When CsSnBi [Imm2] is calculated with r2SCAN, the ΔH_f is -0.4 eV per atom.

We ran HSEsol on sodium bismuth sulfide (NaBi₃S₅) [#2] and found that its ΔH_f is -0.5 eV per atom.

We ran r2SCAN on beryllium antimonide (BeSb₂) [#92] and found that its ΔH_f is 0.0 eV per atom.

When thionyl fluoride [#19] is calculated with optB86b-vdW, the ΔH_f is -1.6 eV per atom.

When K8CdZn7As8 [P-6m2] is calculated with r2SCAN+rVV10, the ΔH_f is -0.6 eV per atom.

When TiNb2WO8 [C2/m] is calculated with optB86b-vdW, the ΔH_f is -2.6 eV per atom.

When B2 osmium monosilicide is calculated with r2SCAN, the ΔH_f is -0.3 eV per atom. Experiment gives OsSi (P213) a formation enthalpy of -65.2 kJ/mol (298 K).

When GeSiF₆ [#15] is calculated with r2SCAN+rVV10, the ΔH_f is -2.9 eV per atom.

We ran r2SCAN on Al₂In₄AgLi₅Te₁₂ [#82] and found that its ΔH_f is -0.7 eV per atom.

When SrCa₄Ir intermetallic [#87] is calculated with r2SCAN, the ΔH_f is -0.2 eV per atom.

When tetragonal silicon disulfide [#122] is calculated with HSE06, the ΔH_f is -0.7 eV per atom. Experiment gives SiS2 (Ibam) a formation enthalpy of -250 kJ/mol (298 K, thermochemical tables).

We ran r2SCAN on niobium sulfide (Nb₃S₄) [#176] and found that its ΔH_f is -1.3 eV per atom.

We ran r2SCAN on MgZnTiGeN4 [I-4] and found that its ΔH_f is -0.9 eV per atom.

We ran r2SCAN+rVV10 on cesium lithium arsenide (Cs₂LiAs₇) [#160] and found that its ΔH_f is -0.4 eV per atom.

We ran r2SCAN+rVV10 on magnesium zinc antimonide (MgZnSb₄) [#14] and found that its ΔH_f is -0.1 eV per atom.

When MgHgS2 [R-3m] is calculated with HSEsol, the ΔH_f is -0.9 eV per atom.

We ran optB86b-vdW on HfBeB [P-6m2] and found that its ΔH_f is -0.6 eV per atom.

We ran r2SCAN on SrHfTi2O7 [I-4m2] and found that its ΔH_f is -3.5 eV per atom.

When potassium strontium phosphide (K₃Sr₂P) [#164] is calculated with r2SCAN, the ΔH_f is -0.5 eV per atom.

When La₃SiN₄F [#62] is calculated with r2SCANh, the ΔH_f is -2.1 eV per atom.

When bismuth palladium selenide (Bi₂Pd₃Se₆) [#217] is calculated with HSE06, the ΔH_f is -0.4 eV per atom.

When mercury neptunium oxide (HgNpO₄) [#71] is calculated with r2SCAN+U, the ΔH_f is -2.0 eV per atom.

We ran r2SCAN+rVV10 on (C2H6)(CH4)(HCl)2(PBrF2) [P-1] and found that its ΔH_f is -0.6 eV per atom.

When Sc₃Ru₄In intermetallic [#229] is calculated with revTPSS, the ΔH_f is -0.4 eV per atom.